Computed values

[HSE06@PBE] sodium aurate (NaAuO2) (space group Cmcm): calculated Eg^dir = 3.470 eV
[LC-ωPBE] KAg2PO4 (space group I-42m): calculated Eg^dir = 9.165 eV
[v2-sregTM] C3H12AlN (space group R3m), +2.4% biaxial strain in the (11-20) plane (remark: doubtful): hole eff. mass (directional harmonic avg.) = 3.404 m_0
[PET-OMat-S (machine-learned potential)] ScRhGaAl4 (space group P4/mmm): B0 = 97 GPa
[HSE] gamma-manganese monosulfide, at 3 GPa (remark: not the ground state; doubtful): calculated bandgap = 1.44 eV
[OFR2] V4Pd5Pt3 (space group C2), +4.5% biaxial strain in the (001) plane: N(E) within ~0.4 eV of EF = 0.860 states/eV per atom
[DFT-LDA] Li2RhGa (space group F-43m), +2.4% biaxial strain in the (001) plane, other dimensions held: N(E) within ~0.2 eV of EF = 0.346 states/eV per atom, Fermi velocity averaged over the Fermi surface = 7.392 10⁵ m/s
[r²SCAN] Ba2RuNbO6 (space group P4/mmm), P4/mmm order with 67% unlike pairs: atomic volume = 13.4 Å³/atom
[GGA-PBEsol] Fe3Zn (space group R-3m): orbital magnetic moment of the most magnetic element = 0.033 μB
[GGA-PBEsol] Ti3Sn (space group Pm-3m), +2.4% biaxial strain in the (110) plane: atomic volume = 18.0 Å³/atom
[GGA-PBEsol] silver tetracyanoborate (AgBC4N4) (space group P-43m), +1.6% biaxial strain in the (001) plane, other dimensions held: calculated Eg^dir = 4.272 eV
[PBEsol+DMFT] K2MnCl4Br2 (space group I4/mmm), +2.4% uniaxial strain along [001]: largest long-lived d-shell local moment in the paramagnetic state = 3.260 μB, max. instantaneous d moment = 3.471 μB
[r²SCAN] Hf2Zr2C2SeS (space group P3m1), P3m1 order with 5% unlike pairs: calculated bandgap = 0.00 eV
[GFN1-xTB (tight binding)] NbMo3SSe7 (space group P3m1): N(E) within ~0.4 eV of EF = 0.296 states/eV per atom
[HSE] cubic antiperovskite Ca3SiO (remark: doubtful: it includes the strain energy of another functional's geometry): E_f = -1.51 eV atom⁻¹
[HSE] KBaTa2O6 (space group Fm-3m): N(E) within ~0.2 eV of EF = 0.138 states/eV per atom
[r²SCAN] Hf4Pd3Au (space group Pm): average distance from the Hf site to its 7 nearest neighbors = 2.830 Å
[r²SCAN] ScTiPd6 (space group P4/mmm), +1% biaxial strain in the (001) plane: atomic volume = 15.4 Å³/atom
[HSE] Cu4CdHgBr8 (space group Amm2): a = 8.189 Å, unit-cell parameter b = 8.186 Å, lattice parameter c = 11.94 Å, D_calc = 5.005 g/cc, average nearest-neighbor distance ⟨dNN⟩ = 2.507 Å
[r²SCAN] Ba2AgAuIn (space group Pmmm): atomic volume = 31.3 Å³/atom
[GGA-PBEsol] NaZn4As3 (space group R-3m), +1.6% uniaxial strain along [11-20]: atomic volume = 20.0 Å³/atom; vs experiment: unstrained NaZn4As3 (R-3m): volume 20.61 Å³/atom (200 K, diffraction)
[r²SCAN+rVV10] C5FeSe5 (space group C2/c), -1% biaxial strain in the (100) plane: hole eff. mass (directional harmonic avg.) = 1.175 m_0
[GGA-PBEsol] Na2MnI6 (space group Fm-3m): magnetic moment per atom = 0.35 μB per atom
[HSEsol] Cu4PtNi (space group Pm): N(E) within ~0.4 eV of EF = 0.311 states/eV per atom
[r²SCAN] Cr3Mn (space group Cmcm): N(E) within ~0.2 eV of EF = 1.085 states/eV per atom
[PET-OMat-S (machine-learned potential)] GaB2As2Sb (space group Imm2): Debye temperature (elastic) = 372.7 K
[GAM] PtCu5Co4 (space group P3m1) (remark: doubtful: it includes the strain energy of another functional's geometry): E_f = 0.12 eV atom⁻¹
[GGA-PBEsol] MoWGe4 (space group Cmmm), at 12 GPa: N(E) within ~0.2 eV of EF = 0.224 states/eV per atom
[HSE06+D3] C4H8N3O4As (space group P1), on the lattice of C4H8N3O4P: calculated bandgap = 4.64 eV
[evGW@r²SCAN] Sr3CdO4 (space group Pm-3m): calculated bandgap = 2.21 eV
[PET-OMAD-S (machine-learned potential)] CdScPS (space group R3m) (remark: without LO-TO splitting): highest-frequency Γ mode without LO–TO splitting = 341 cm-1
[HSE] NpAsTe (space group P4/nmm): calculated bandgap = 0.00 eV